Computed values

r2SCAN+U gives NiMnF4 (Cmmm) a density of 4.33 g/cm3 and a ΔE vs. competing phases of 6 meV/atom.
r2SCAN gives LiB2F7 (P-1) an E_form of -3.1 eV per atom.
r2SCAN gives MgPdSi (Pnma) a volume per atom of 16 Å³/atom.
r2SCAN gives ScCoSi (P-62m) a density of 4.93 g/cm3, a ΔE vs. competing phases of 87 meV/atom, an atomization energy per atom of 5.17 eV per atom and a DOS at EF of 0.28 per eV per atom.
r2SCAN+U predicts that Cu2FeCrO4 (R-3m) has a largest site-resolved magnetic moment of 3.99 μB, a net magnetization of 0.26 T and a ferromagnetic stabilization energy relative to the lowest competing magnetic order of -3 meV per magnetic atom.
HSE06 gives Cs3Bi2Cl9 (R3m) a calculated VBM–CBM gap of 4.1 eV. In experiments on Cs3Bi2Cl9 (Pnma), the optical gap is 3.28 eV (the energy of the exciton peak, at room temperature, by spectroscopic ellipsometry, on a single crystal).
r2SCAN+U+rVV10 predicts that Rb4Cr3Cl10 (I4/mmm) (remark: the magnetic order is undecided) has a total magnetic moment per atom of 0.7 μ_B/atom.
PBE gives Hf5C4S (P63/mmc) an E_form of -1.1 eV per atom.
HSEsol predicts that Cs2CuSb (P3121) has an E_form of -0.3 eV per atom.
r2SCAN gives pyrochlore Y2Ti2O7 (Fd-3m) a density of 4.98 g/cm3, a ΔE vs. competing phases of 9 meV/atom and an atomization energy per atom of 7.05 eV per atom. Experiment gives it a density of 5030 kg/m³.
r2SCAN gives Sc3MnCo2C3 (Cccm) a total magnetic moment per atom of 0.0 μ_B/atom.
r2SCAN+rVV10 gives NaAcTc2O6 (Pmn21) an E_form of -2.3 eV per atom.